Simulation summary

[DFT-PBE] PtNi₃Al₄ (space group Pm, #6), +3% uniaxial strain parallel to [010]: near-Fermi-level density of states (DOS, window half-width ≈ 0.2 eV) = 0.378 states/eV per atom, strain energy = 7.212 meV atom⁻¹, uniaxial stress σ (positive in tension) = 5.715 GPa
[PBE+D3(BJ)] zinc-blende gallium monophosphide (space group F4̄3m, #216): hole eff. mass (directional harmonic avg.) = 0.214 mₑ; vs expt.: hole mass 0.5 m_e (298 K)
[DFT (LDA)] HfSiO4 (space group P21) (remark: doubtful: it includes the strain energy of another functional's geometry): E_form = -3.35 eV atom⁻¹; vs expt.: HfSiO4 (I41/amd): formation enthalpy -2050 kJ/mol (powder, 298 K, drop solution calorimetry)
[AM05] molybdenum(IV) selenide, two-dimensional crystal, using the MoS₂ cell parameters: IP = 5.16 eV
[DFT-PBE] Pb₂SeSO₆ (space group Pm, #6): hole eff. mass (directional harmonic avg.) = 2.043 mₑ
[DFT-PBEsol] Ga₂Al₂AsSb₃ (space group P4̄m2, #115): c33 = 86.60 GPa, c44 = 39.39 GPa, VRH Poisson's ratio = 0.263, estimated Vickers hardness (empirical correlation) = 4.756 GPa, longitudinal acoustic velocity (polycrystalline average) = 4.520 km/s, vt (polycrystal) = 2.564 km/s
[DFT-PBEsol] NaBaZrBiO₆ (space group F4̄3m, #216), (001) biaxial strain, ε∥ = +1%, ε⊥ = 0: average nearest-neighbor distance = 2.254 angstrom, minimum first-shell coordination distance d_min of O = 2.066 angstrom, maximum distance from O to its first-shell neighbors = 2.110 angstrom
[RPBE] AgInSn (space group Cm, #8), (010) biaxial strain, ε∥ = +2%, ε⊥ = 0 (remark: doubtful): mean Fermi speed = 9.679 10⁵ m/s
[DFT-PBE] Cu₃Au₃Sn₂ (space group R3̄m, #166): volume = 17.5 Å3/atom
[DFT-r2SCAN] RbLaS₂ (space group R3̄m, #166), +1.6% uniaxial deformation along [0001], cell otherwise fixed: hole eff. mass (directional harmonic avg.) = 0.754 mₑ
[DFT-r2SCAN] InGaAlP₃ (space group Cc, #9) (remark: doubtful: it includes the strain energy of another functional's geometry): configurational energy relative to the ordered Cm structure containing 71% unlike pairs = -0.885 meV atom⁻¹
[WC] IrCo₃ (space group P6̄m2, #187), -1% (0001) biaxial strain: near-Fermi-level density of states (DOS, window half-width ≈ 0.2 eV) = 1.251 states/eV per atom, mean Fermi speed = 2.641 10⁵ m/s, spin polarization P close to the Fermi level = 1.04 %, largest local magnetic moment (spin contribution) = 1.683 Bohr magnetons